Fe2PtNi (space group P2/m) (+0.75% biaxial strain in the (001) plane) was studied in PET-OMat-S (machine-learned potential), where its energy relative to the unstrained structure equals 1.559 meV per atom and its average of the two in-plane principal stresses (tension taken as positive) equals 2.574 GPa. Pb2ZrTiO6 (space group #99) was studied in PBE, where its lowest optical phonon frequency at Γ (imaginary shown as negative) equals 46.15 cm^-1, its average high-frequency dielectric constant equals 6.172, its zero-frequency electronic refractive index (directional average) equals 2.484 and its optical anisotropy Δn (ne − no) equals -0.085. Experiment gives PbZr0.5Ti0.5O3 (alloy, P4mm) a refractive index of 2.54 (film, ellipsometry at 633 nm). Experiment gives PbZr0.5Ti0.5O3 (perovskite, P4mm) an electronic permittivity of 5.64 (film, spectroscopic ellipsometry). Within PW91, Hg2AsCl (space group R3m) is found to have a near-Fermi-level density of states (DOS, window half-width ≈ 0.2 eV) of 0.134 states/eV per atom. Within HSE06, PdWS3Se (space group #156) (at 4.5 GPa) is found to have a computed Eg of 0.00 eV.